1. Ta2Mo (105) in #139: r²SCAN vacuum work function 4.33 eV
2. hexagonal delafossite CuScO2: r²SCAN atomic volume 12.7 Å³/atom; vs experiment: volume 12.78 Å³/atom (11 K, diffraction)
3. Li2W2O7 (010) in #2: r²SCAN specific surface energy 0.40 J/m2
4. W2B in I4/mcm, (312) surface: r²SCAN vacuum work function 4.58 eV